First-principles data

r²SCAN predicts that tetragonal MgAg₅Ca (I4̄m2, tetragonal) has a density of 7.243 g/cm³, a mean distance to the nearest neighbour of 2.809 Å, a lattice constant a of 7.161 Å, a lattice constant c of 5.399 Å and a mean distance from the Mg site to its 10 nearest neighbours of 2.878 Å.
PBEsol predicts that L12 Pd₃Y has a density of 10.14 g/cm³, a mean distance to the nearest neighbour of 2.870 Å, a lattice constant a of 4.058 Å and a mean distance from the Pd site to its 12 nearest neighbours of 2.870 Å. Measurements on Pd3Y (Pm-3m) find a = 4.061 Å (diffraction).
r²SCAN gives trigonal Zr₄CN₃ (P3̄m1, trigonal) a density of 7.058 g/cm³, a mean distance to the nearest neighbour of 2.293 Å, a lattice constant a of 3.210 Å, a lattice constant c of 11.04 Å and a mean distance from the Zr site to its 6 nearest neighbours of 2.311 Å.
r²SCAN predicts that Sr2Co6AlGa3 (P-6m2) has a density of 6.513 g/cm³, a mean distance to the nearest neighbour of 2.575 Å, a lattice constant a of 5.460 Å, a lattice constant c of 7.556 Å, a mean distance from Ga to its 6 nearest neighbours of 2.460 Å and a mean distance from Al to its 6 nearest neighbours of 2.461 Å.
r²SCAN gives tetragonal W₃Ge (P4/mmm, tetragonal) a density of 16.73 g/cm³, a mean distance to the nearest neighbour of 2.722 Å, a lattice constant a of 4.356 Å, a lattice constant c of 3.264 Å and a mean distance from the W site to its 12 nearest neighbours of 2.841 Å.
HSE06+D3 gives orthorhombic AlAuSe₂ (Pccm, orthorhombic) a density of 6.062 g/cm³, a mean distance to the nearest neighbour of 2.420 Å, a lattice constant a of 5.068 Å, a lattice constant b of 6.644 Å, a lattice constant c of 6.214 Å and a mean distance from Se to its 3 nearest neighbours of 2.422 Å.
r²SCAN predicts that rhombohedral AgK₃C₄N₄ (R3c, rhombohedral) has a density of 2.241 g/cm³, a mean distance to the nearest neighbour of 1.659 Å, a lattice constant a of 9.893 Å, a lattice constant c of 17.27 Å and a mean distance from the Ag site to its 4 nearest neighbours of 2.185 Å.
r²SCAN+D3(BJ) predicts that triclinic Sb₃P (P1̄, triclinic) has a density of 5.717 g/cm³, a mean distance to the nearest neighbour of 2.560 Å, a lattice constant a of 6.221 Å, a lattice constant b of 6.305 Å, a lattice constant c of 6.308 Å and a mean distance from the Sb site to its 3 nearest neighbours of 2.779 Å.
r²SCAN gives LaYPt2 (Amm2) a density of 10.83 g/cm³, a mean distance to the nearest neighbour of 2.956 Å, a lattice constant a of 4.524 Å, a lattice constant b of 3.879 Å, a lattice constant c of 10.80 Å and a mean distance from the Pt site to its 9 nearest neighbours of 3.024 Å.
HSE06 predicts that orthorhombic AlLaSe₂ (Pmn2₁, orthorhombic) has a density of 5.551 g/cm³, a mean distance to the nearest neighbour of 2.693 Å, a lattice constant a of 4.153 Å, a lattice constant b of 7.834 Å, a lattice constant c of 5.954 Å and a mean distance from the Al site to its first shell of neighbours of 2.444 Å.
r²SCAN predicts that trigonal Mo₂Hf₃TiC₃ (P3m1, trigonal) has a density of 10.42 g/cm³, a mean distance to the nearest neighbour of 2.192 Å, a lattice constant a of 3.150 Å, a lattice constant c of 15.05 Å and a mean distance from the Hf site to its 3 nearest neighbours of 2.247 Å.
HSE06 gives monoclinic Tl₂KCsO₂ (Cm, monoclinic) a density of 6.238 g/cm³, a mean distance to the nearest neighbour of 2.489 Å, a lattice constant a of 14.07 Å, a lattice constant b of 3.735 Å, a lattice constant c of 6.459 Å and a β of the conventional cell of 106.1 °.
r²SCAN predicts that tetragonal Nb₂Ta₂GeSi (P4mm, tetragonal) has a density of 10.74 g/cm³, a mean distance to the nearest neighbour of 2.616 Å, a lattice constant a of 3.727 Å, a lattice constant c of 7.217 Å and a mean distance from the Nb site to its 8 nearest neighbours of 2.682 Å.
r²SCAN predicts that KLuO2 (P63/mmc) has a density of 6.677 g/cm³, a mean distance to the nearest neighbour of 2.386 Å, a lattice constant a of 3.377 Å, a lattice constant c of 12.39 Å and a mean distance from the K site to its 6 nearest neighbours of 2.760 Å.
r²SCAN gives monoclinic Mg₃Te₂S (Cc, monoclinic) a density of 3.369 g/cm³, a mean distance to the nearest neighbour of 2.578 Å, a lattice constant a of 7.576 Å, a lattice constant b of 13.15 Å, a lattice constant c of 7.542 Å and a β of the conventional cell of 109.1 °.
HSE06 gives tetragonal cadmium aluminum sulfide (I4/m, tetragonal) a density of 2.970 g/cm³, a mean distance to the nearest neighbour of 2.319 Å, a lattice constant a of 7.405 Å, a lattice constant c of 6.009 Å and a mean distance from Al to its 4 nearest neighbours of 2.267 Å. As measured, CdAl2S4 (thiogallate, I-4) has a density of 3.06 g/cm³.